{"formula": "TiMo7", "sg": "Cmmm", "xc": "PET-OMAD-S (machine-learned potential)", "volume per atom [Å³/atom]": 15.3}
{"formula": "Heusler FeCo2Ge", "xc": "DFT-PBEsol", "net magnetization [Bohr magnetons per atom]": 1.35, "expt.": "saturation moment per atom 1.498 μB (polycrystal, saturation magnetization)"}
{"formula": "Hf3S2SeTe3", "sg": "R3", "case": "(0001) plane strained biaxially by -3%, remaining dimensions unchanged", "xc": "optB88-vdW", "electronic DOS in a window of about ±0.2 eV centered on the Fermi energy [states/eV per atom]": 0.266}
{"formula": "Cd2MnS3", "sg": "P6_3mc", "xc": "DFT-PBEsol", "remark": "not the ground state", "Debye temperature (elastic) [K]": 226.8}
{"formula": "ordered ZnTe0.25Se0.75", "sg": "Cm", "xc": "DFT-PBEsol", "avg. distance from Se to its 4 NNs [Å]": 2.469, "avg. distance from Te to its 4 NNs [Å]": 2.617}
{"formula": "ordered Mg0.25Cd0.75S0.75Se0.25", "sg": "P3m1", "case": "(0001) plane strained biaxially by +2.4%, remaining dimensions unchanged", "xc": "r²SCAN+D4", "average ε_∞": 5.164, "static refractive index n(0) averaged over directions": 2.272}
{"formula": "Si2S", "sg": "Cmcm", "case": "at 2 GPa", "xc": "r²SCAN+rVV10", "lattice constant a [Å]": 3.857, "cell parameter along the b axis [Å]": 18.22, "unit-cell parameter c [Å]": 3.454, "density [g/cm^3]": 2.415, "average nearest-neighbor distance ⟨d_NN⟩ [Å]": 2.208, "avg. NN distance at the S site (2 neighbors) [Å]": 2.175}
{"formula": "Y2CoSn3", "sg": "Cm", "xc": "r²SCAN+rVV10", "volume per atom [Å³/atom]": 22.9}
{"formula": "ZrNb", "sg": "P4/nmm", "xc": "DFT (LDA)", "electronic DOS in a window of about ±0.2 eV centered on the Fermi energy [states/eV per atom]": 1.452, "average Fermi velocity [10⁵ m/s]": 3.754}
{"formula": "ordered Mg0.125Cd0.25Zn0.625S", "sg": "P3m1", "xc": "AK13", "m_h* (harmonic average over directions) [m_0]": 0.945}
{"formula": "ZnO", "case": "+1% uniaxial deformation along [1-100], cell otherwise fixed", "xc": "rigid-ion Morse (force field)", "remark": "without LO-TO splitting", "maximum zone-center phonon frequency (no LO-TO splitting) [cm-1]": 648, "expt.": "unstrained ZnO (P63mc): highest zone-centre phonon 551.7 cm⁻¹ (single crystal, 10 K, inelastic neutron scattering)"}
{"formula": "TaCuGe2", "sg": "P4/nmm", "xc": "r²SCAN+SOC", "formation energy [eV per atom]": -0.15}